Simulation summary

crystal, symmetry, system, expt., theory, remark, result
CF4 (perfluoromethane), "C2/c, monoclinic", at 2 GPa, -, vdW-DF-C09, without LO-TO splitting, highest phonon wavenumber at q = 0 (without LO–TO splitting) 1259 cm^-1
TcF6 (technetium(VI) fluoride), "R-3, rhombohedral", at 1 GPa, -, r²SCAN+D3(BJ), -, dilatation ΔV/V -5.668 %
Na2AgCl3, "P-3m1, trigonal", -, -, HSE06 hybrid DFT, without LO-TO splitting, highest phonon wavenumber at q = 0 (without LO–TO splitting) 232 cm^-1
Ga7P5As2, "I-4m2, tetragonal", -, -, HSE06 hybrid DFT, -, theoretical minimum direct energy gap 2.126 eV
Sn2Fe3, "R-3m, rhombohedral", at 1.5 GPa, "Sn2Fe3 (R-3m): net moment = 1.26 μB/atom (roughly, at 5 K, by magnetometry, on a single crystal)", DFT (PBEsol), -, net spin moment 1.2 μB per atom
monoclinic yttrium(III) oxide, "C2/m, monoclinic", -, Y2O3 (Ia-3): band gap = 5.6 eV (approximate), HSE06 hybrid DFT, -, theoretical minimum direct energy gap 5.835 eV
MoNb2Al, "Fm-3m, cubic", -, -, HSE06 hybrid DFT, -, theoretical band-gap energy 0.0 eV
ordered Cd0.75Mg0.25S0.5Te0.5, "Pmm2, orthorhombic", -, -, DFT (PBEsol), -, transverse wave speed cT in a polycrystalline solid 1.718 km s⁻¹; Debye characteristic temperature from elastic data 188.1 K
ordered NaSe0.5S0.5, "P63mc, hexagonal", "ε_biax = +1.6% in the (10-10) plane, all other strains zero", -, HSE06 hybrid DFT, -, theoretical minimum direct energy gap 1.831 eV; harmonic average of the effective mass of holes over crystal directions 0.923 m₀; strain energy per atom 1.488 meV atom⁻¹; average in-plane stress (σxx + σyy)/2 (tensile > 0) 0.860 GPa
ordered Sr0.25Ca0.75Po, "Pm-3m, cubic", -, -, LAK, -, E_form -1.4 eV per atom
MoO3 (molybdic oxide), "Cmcm, orthorhombic", +0.8% equibiaxial strain in (100), unstrained MoO3 (Pnma): volume = 12.69 Å³/atom (diffraction), r²SCAN+rVV10, -, volume per atom 12 Å³ per atom
C20H20F6O4PS12, "P-1, triclinic", -, -, vdW-DF-cx, -, density of states within about 0.4 eV of the Fermi energy 0.069 states/eV per atom